According to r²SCAN+U, LaMgFeSnO6 (Pc) has a highest spin moment in any atom-centred sphere of 3.98 Bohr magnetons and an energy by which the best altermagnetic configuration is favored over the best non-altermagnetic one of -3.0 meV per magnetic atom.
According to DFT (r2SCAN), IrRhCo (P3m1) has a highest spin moment in any atom-centred sphere of 2.10 Bohr magnetons.
At the DFT (r2SCAN) level, VTiN2 (P4/mmm) shows a highest spin moment in any atom-centred sphere of 1.44 Bohr magnetons.
According to DFT (r2SCAN), Fe5YbP3 (Pnma) has a highest spin moment in any atom-centred sphere of 2.94 Bohr magnetons, an avg. spin splitting (VBM − 1 eV to VBM) of 0.006 eV, a mean spin-splitting energy over the first 1 eV of the unoccupied bands of 0.016 eV and an energy by which the best altermagnetic configuration is favored over the best non-altermagnetic one of 13 meV per magnetic atom.
At the DFT (r2SCAN) level, CoMn (Cm) shows a highest spin moment in any atom-centred sphere of 3.45 Bohr magnetons.
At the DFT (r2SCAN) level, CeIrGe3 (I4mm) shows a highest spin moment in any atom-centred sphere of 0.97 Bohr magnetons. Experimentally, it has an ordered moment of 0.62 μB (for Ce, 1.5 K, powder neutron diffraction).
At the r²SCAN+U level, NiZnMg2O4 (P2/m) shows a highest spin moment in any atom-centred sphere of 1.70 Bohr magnetons.
At the DFT (r2SCAN) level, LaSc2Zn (Immm) shows a highest spin moment in any atom-centred sphere of 0.23 Bohr magnetons.
At the r²SCAN+rVV10 level, RbNpI2Br6 (P-1) shows a highest spin moment in any atom-centred sphere of 2.40 Bohr magnetons.
According to DFT (r2SCAN), Pt9CoMg2 (P4/mmm) has a highest spin moment in any atom-centred sphere of 2.34 Bohr magnetons.
According to r²SCAN+U, MgFeVP4O14 (P1) has a highest spin moment in any atom-centred sphere of 4.00 Bohr magnetons.
At the r²SCAN+U level, MoSrSiO5 (C2/c) shows a highest spin moment in any atom-centred sphere of 1.07 Bohr magnetons and an energy by which the best altermagnetic configuration is favored over the best non-altermagnetic one of -107 meV per magnetic atom.
At the DFT (r2SCAN) level, Cr2NiAg2S6 (C2/m) shows a highest spin moment in any atom-centred sphere of 2.61 Bohr magnetons.
According to r²SCAN+U, BaY2CoO5 (Pnma) has a highest spin moment in any atom-centred sphere of 2.50 Bohr magnetons and an energy by which the best altermagnetic configuration is favored over the best non-altermagnetic one of -0.8 meV per magnetic atom.
According to DFT (r2SCAN), Sc5AlSn3 (P63/mcm) has a highest spin moment in any atom-centred sphere of 0.20 Bohr magnetons.
According to DFT (r2SCAN), FeMn4Nb (F-43m) has a highest spin moment in any atom-centred sphere of 3.19 Bohr magnetons.
According to r²SCAN+U, VCuAgO4 (Pnma) has a highest spin moment in any atom-centred sphere of 0.70 Bohr magnetons, an avg. spin splitting (VBM − 1 eV to VBM) of 0.015 eV, a mean spin-splitting energy over the first 1 eV of the unoccupied bands of 0.026 eV and an energy by which the best altermagnetic configuration is favored over the best non-altermagnetic one of -0.4 meV per magnetic atom. Experimentally, it has an ordered moment of 0.13 μB (for Cu, 0.13 K, neutron powder diffraction).
According to DFT (r2SCAN), MnScInS4 (Imma) has a highest spin moment in any atom-centred sphere of 4.32 Bohr magnetons and an energy by which the best altermagnetic configuration is favored over the best non-altermagnetic one of -10 meV per magnetic atom.
At the r²SCAN+U+rVV10 level, ZrNiBr6 (P-31m) shows a highest spin moment in any atom-centred sphere of 1.61 Bohr magnetons.
According to DFT (r2SCAN), NiAg2O2 (C2/m) has a highest spin moment in any atom-centred sphere of 0.89 Bohr magnetons.
According to r²SCAN+U, CrCsF4 (P-62m) has a highest spin moment in any atom-centred sphere of 2.35 Bohr magnetons.
According to r²SCAN+U, Cu2NiF6 (C2/c) has a highest spin moment in any atom-centred sphere of 1.74 Bohr magnetons and an energy by which the best altermagnetic configuration is favored over the best non-altermagnetic one of -9.5 meV per magnetic atom.
According to r²SCAN+U+rVV10, Mn2BiI8 (C2/m) has a highest spin moment in any atom-centred sphere of 4.46 Bohr magnetons.
According to DFT (r2SCAN), Sn3InLa4 (Pmm2) has a highest spin moment in any atom-centred sphere of 0.16 Bohr magnetons.